DFT results

SevenNet-0 (machine-learned potential) gives SnWO5 in Amm2 (remark: without LO-TO splitting) a highest phonon wavenumber at q = 0 (without LO–TO splitting) of 851 cm-1.

LDA predicts that AgInSn2 in P-6m2 (-3% uniaxial strain along [11-20]) has a uniaxial stress σ (positive in tension) of -0.649 GPa.

PBE+D3(BJ) predicts that PtSeTe in P3m1 (+1% uniaxial strain along [1-100]) has a theoretical E_gap of 0.00 eV.

PBEsol gives rock-salt LaS in Fm-3m a unit cell dimension a of 5.809 angstrom, a mass density of 5.793 g/cm^3 and a mean nearest-neighbor separation of 2.904 angstrom. As measured, LaS (Fm-3m) has a = 5.857 Å (rocksalt, powder XRD) and a density of 5.61 g/cm³ (x-ray).

PBE+D3 predicts that In4Ga3P7 in R3m has a theoretical E_gap of 0.61 eV.

vdW-DF-C09 gives InSn4 in Ccce a DOS within ~0.2 eV of EF of 0.528 states/eV per atom.

HSE06@PBE gives Mg2SnGeN4 in Pc (uniaxial strain ∥ [001]: -1%) a theoretical E_gap of 3.01 eV.

r2SCAN predicts that Li6TiV2F18 in C2 has a net magnetic moment μ of 0.07 μB per atom.

PBE predicts that Hg4ZnTe5 in I-4m2 (+0.75% biaxial strain in the (110) plane) has an ε⊥ (normal to the (110) plane) of -0.990 %.

PBEsol gives In3PAs2 in Pmm2 (-2% biaxial strain in the (001) plane) an elastic strain energy of 5.557 meV/atom and a mean biaxial stress (tension positive) of -1.669 GPa.

AM05 predicts that orthorhombic MgSiN2 (remark: doubtful: it includes the strain energy of another functional's geometry) has a heat of formation of -1.31 eV/atom.

PBE predicts that Li2TiF6 in P4_2/mnm (uniaxially strained by -1.5% along [100], zero transverse strain) has a mean nearest-neighbor separation of 1.921 angstrom, a smallest first-neighbour distance of lithium of 2.033 angstrom and a maximum first-shell bond length around lithium of 2.113 angstrom.

PBE predicts that Al4GeO8 in C2/m has a hole effective mass (harmonic mean over directions) of 4.812 m₀.

Stillinger-Weber (force field) predicts that wurtzite CdS in P6_3mc (uniaxial strain ∥ [11-20]: +2%) has an elastic strain energy of 3.150 meV/atom and a uniaxial stress σ (positive in tension) of 2.018 GPa.

r2SCAN gives RbGe2AsBr2 in P-6m2 a volume of 28.3 A^3/atom.

EAM (force field) gives TaW in Cmmm (uniaxial strain ∥ [001]: -0.75%) an elastic strain energy of 0.855 meV/atom and a uniaxial stress σ (positive in tension) of -2.171 GPa.

PBE+D3 predicts that Rb2CuBiF6 in P4/mmm (remark: doubtful: it includes the strain energy of another functional's geometry) has a heat of formation of -2.26 eV/atom.

LDA predicts that HfSi3C2Ge2 in P3m1 (at a pressure of 16 GPa) has a theoretical E_gap of 0.00 eV.

r2SCAN+D3(BJ) predicts that SnS2 in I4/m (remark: doubtful: it includes the strain energy of another functional's geometry) has a heat of formation of -0.49 eV/atom. Experimentally, SnS2 (berndtite, P-3m1) has a formation enthalpy of -40 kcal/mol.

LDA gives InGaAl2O6 in Pm (remark: doubtful: it includes the strain energy of another functional's geometry) a heat of formation of -2.63 eV/atom.

PET-OMat-S (machine-learned potential) predicts that SrTi2B2O7 in R32 (uniaxial strain ∥ [11-20]: +3%) has a volume of 16.2 A^3/atom.

PBE predicts that Cr3MoN2 in Imm2 (in the Ti3MoN2 lattice) (remark: doubtful) has a theoretical E_gap of 0.00 eV.

PBE gives MnAu in Pm-3m (uniaxial strain ∥ [001]: +1%) a DOS within ~0.4 eV of EF of 0.582 states/eV per atom, a maximum spin magnetic moment on a single atom of 3.926 μ_B, an elastic strain energy of 0.076 meV/atom and a uniaxial stress σ (positive in tension) of 0.130 GPa. In the lab, unstrained MnAu (phase not stated) shows an ordered moment of 4.6 μB (for Mn, neutron diffraction).

PBEsol predicts that InFeO3 in P63/mmc has a unit cell dimension a of 3.306 angstrom, a c-axis lattice parameter of 11.81 angstrom, a mass density of 6.495 g/cm^3, a mean nearest-neighbor separation of 1.960 angstrom, a smallest first-neighbour distance of oxygen of 1.904 angstrom and a maximum first-shell bond length around oxygen of 1.909 angstrom. In experiments on it, a = 3.326, c = 12.191 Å (298 K, synchrotron X-ray powder diffraction).